{"formula": "orthorhombic ordered HgSe₀.₆Te₀.₄", "sg": "Imm2", "xc": "DFT (r2SCAN)", "computed energy band gap [eV]": 0.00}
{"formula": "PtCu", "sg": "P4/mmm", "case": "on the lattice of PtPd", "xc": "DFT-PBEsol", "density of electronic states g(E) within roughly 0.2 eV on either side of the Fermi level [states/eV per atom]": 1.091, "⟨vF⟩ [10⁵ m/s]": 3.525, "direction-averaged Drude plasma frequency [eV]": 6.267, "ωp (basal plane) [eV]": 6.745, "ωp ∥ c [eV]": 5.178, "orientation-averaged ρλ product [10⁻¹⁶ Ω m²]": 7.394}
{"formula": "rhombohedral Lu₂Y₂GaN₅", "sg": "R-3m", "xc": "DFT-PBEsol", "G_VRH [GPa]": 88.76, "E_Hill [GPa]": 229.0, "elastic constant C11 [GPa]": 320.7, "elastic constant C12 [GPa]": 132.0, "elastic constant C13 [GPa]": 94.09}
{"formula": "trigonal TiWC", "sg": "P31m", "xc": "optPBE-vdW", "heat of formation [eV per atom]": -0.52}
{"formula": "tetragonal ordered Mg₀.₂Zn₀.₈S₀.₂Se₀.₈", "sg": "I-4m2", "xc": "SevenNet-l3i5 (machine-learned potential)", "V/N [Å³ per atom]": 23.6}
{"formula": "monoclinic PbCdSn₂Te₄", "sg": "P2/m", "case": "uniaxial strain ε = -2.4% along [001]", "xc": "BEEF-vdW", "computed energy band gap [eV]": 0.00}
{"formula": "orthorhombic ordered Mg₀.₄Zn₀.₆Se₀.₈Te₀.₂", "sg": "Imm2", "xc": "DFT-PBEsol", "compression modulus [GPa]": 54}
{"formula": "tetragonal CdAg", "sg": "P4/nmm", "xc": "DFT-PBEsol", "V/N [Å³ per atom]": 18.4, "experiment": "CdAg (Pm-3m): volume = 18.46 Å³/atom (diffraction)"}
{"formula": "MoRu3", "sg": "I4/mmm", "xc": "DFT (r2SCAN)", "ρ [g/cm^3]": 11.80, "average nearest-neighbor distance [Å]": 2.699, "a [Å]": 3.817, "c [Å]": 7.707, "⟨dNN⟩ (Mo site, 12-fold coordination) [Å]": 2.708}
{"formula": "rhombohedral strontium hexafluorotitanate", "sg": "R-3m", "case": "biaxially strained by -1.5% in the (0001) plane", "xc": "HISS", "computed energy band gap [eV]": 7.54}
{"formula": "orthorhombic ordered Mg₀.₄Cd₀.₄Hg₀.₂Te", "sg": "Imm2", "case": "biaxially strained by +0.8% in the (100) plane", "xc": "hybrid DFT (HSE06)", "computed smallest direct gap [eV]": 1.735}
{"formula": "orthorhombic Hf₃CO₂", "sg": "Immm", "case": "at the lattice parameters of Hf₃CN₂", "xc": "MACE-MPA-0 (machine-learned potential)", "min. optical phonon freq. at Γ (imag. as negative) [cm⁻¹]": 47.49}